First-principles data

- SrCaNbZrO6 (space group No. 216): GGA-PBEsol density of states within about 0.2 eV of the Fermi level 0.203 states/eV per atom
- trigonal selenium: r²SCAN bulk modulus 14 GPa [measured: bulk modulus = 14.9 GPa (single crystal, high-pressure single-crystal X-ray diffraction)]
- chalcopyrite AGSe: r²SCAN theoretical smallest direct gap 0.807 eV [measured: band gap = 1.8 eV]
- PbCdSe2 (space group No. 156): rev-vdW-DF2 energy of formation -0.46 eV per atom
- NbW3 (space group P4/mmm), +1.5% shear strain between [100] and [001]: GGA-PBE density of states within about 0.2 eV of the Fermi level 0.380 states/eV per atom, mean Fermi velocity 8.030 10⁵ m/s
- galaxite (manganese aluminum oxide), -0.8% biaxial strain in the (001) plane: rigid-ion Morse (force field) energy relative to the unstrained cell 0.613 meV/atom, mean in-plane stress, positive in tension -1.293 GPa
- Ga3PAs2 (space group No. 9): GFN1-xTB (tight binding) volume 23.5 Å³ per atom
- orthorhombic tridymite (SiO2) (space group C2221), +1% uniaxial strain along [100]: GGA-PBEsol mean electron mass 0.56 electron masses [measured: SiO2 (amorphous): electron mass = 0.5 m_e (film, tunnelling effective mass, thermally grown thin oxide, Fowler-Nordheim tunnelling)]